* GeSi7C8 [#160], +1.6% biaxial strain in the (0001) plane: DFT (PBE) average volume per atom 11 Å³/atom
* In3Zn2RhCe [#115]: MACE-MPA-0 (machine-learned potential) average volume per atom 22 Å³/atom
* perovskite SnBaO3: MS2 average volume per atom 14 Å³/atom [expt.: volume 13.87 Å³/atom (diffraction)]
* Mo2W3N5 [#8]: r2SCAN meta-GGA average volume per atom 10 Å³/atom
* Ga4N2PAs [#121], +2% biaxial strain in the (110) plane: r2SCAN meta-GGA average volume per atom 16 Å³/atom
* AlSc2BN4 [#156], at 8 GPa: SevenNet-l3i5 (machine-learned potential) average volume per atom 11 Å³/atom
* VTi2ZrSi4 [#47], at 12 GPa: r2SCAN meta-GGA average volume per atom 14 Å³/atom
* L10 PdFe [#123]: DFT (PBEsol) average volume per atom 13 Å³/atom
* ZnHgSeTe [#160]: AM05 average volume per atom 29 Å³/atom
* In5LiSe8 [#216]: DFT (PBEsol) average volume per atom 26 Å³/atom
* GaInO3 II, -4.5% biaxial strain in the (11-20) plane: PET-OMat-S (machine-learned potential) average volume per atom 12 Å³/atom [expt.: unstrained GaInO3 (P63/mmc): volume 11.42 Å³/atom (diffraction)]
* Ti2CaSrO6 [#65], -1% biaxial strain in the (001) plane: r2SCAN meta-GGA average volume per atom 11 Å³/atom
* GaIn3Se4 [#156]: PBEsol+D3 average volume per atom 27 Å³/atom
* Ta2NaLiO6 [#146]: SevenNet-l3i5 (machine-learned potential) average volume per atom 12 Å³/atom
* Si5Ge3 [P-43m], -2% biaxial strain in the (110) plane: PET-OMat-S (machine-learned potential) average volume per atom 21 Å³/atom
* GeSi2 [#8], +2% uniaxial strain along [100]: DFT (PBEsol) average volume per atom 21 Å³/atom